Computed values

Task: estimate the LDA result for LaLuO$_3$ in No. 156.
Answer: theoretical E$_g$ 3.98 eV
When LaLuO3 (Pnma) is measured, the optical gap is 5.6 eV (at an unstated temperature, on a single crystal).

Q: What does HSE03 give for PdSi2 in Fm-3m?
A: The theoretical E$_g$ is 0.00 eV.

Q: What does r2SCAN+rVV10 give for NbCr2Se5S in Cm (+1% uniaxial strain along [010])?
A: The theoretical E$_g$ is 0.00 eV.

Task: estimate the HSE06 result for In2MoO6 in I-42m.
Answer: theoretical E$_g$ 3.60 eV